First-principles data

Task: estimate the HSE06+D3(BJ) result for PuNTe (P4/nmm).
Answer: largest single-site spin moment (m_max) 3.842 μ_B

Q: What does PBEsol+SOC give for CdMnBr4 (R-3m)?
A: The largest single-site spin moment (m_max) is 4.423 μ_B and the largest absolute orbital contribution to an atom's magnetic moment is 0.010 μ_B.

Q: What does HSE06 give for Ho2O3 (holmia) (P-3m1, No. 164) (remark: not the ground state)?
A: The largest single-site spin moment (m_max) is 3.937 μ_B.

In experiments on LiFePO4 (olivine, orthorhombic, Pnma), the ordered moment is 4.09 μB (for Fe, quoted from earlier work).
Q: What does rMS-RPBEl give for LiFePO4 (Cmcm)?
A: The largest single-site spin moment (m_max) is 3.669 μ_B.

Q: What does r2SCAN+rVV10 give for InMnVF6 (P312)?
A: The largest single-site spin moment (m_max) is 4.404 μ_B.

Q: What does PBEsol+SOC give for the NpOSe(100) surface (P4/nmm, No. 129) (thickness t = 3.8 Å)?
A: The largest single-site spin moment (m_max) is 2.804 μ_B and the largest absolute orbital contribution to an atom's magnetic moment is 2.494 μ_B.

In experiments on Ba2LaRuO6 (P-1), the ordered moment is 1.96 μB (powder, for Ru, neutron diffraction).
Task: estimate the vdW-DF-C09 result for Ba2LaRuO6 (P-1) (remark: not the ground state; doubtful: differences from other cells or methods may come from unequal k-meshes, smearings or other settings).
Answer: largest single-site spin moment (m_max) 1.857 μ_B

Q: What does HISS give for a thin film exposing the (010) face of Fe2PVO7 (thickness ≈ 8 Å, indexed as {11-20} in the underlying hexagonal cell, Se substituted for the outermost O)?
A: The largest single-site spin moment (m_max) is 3.487 μ_B.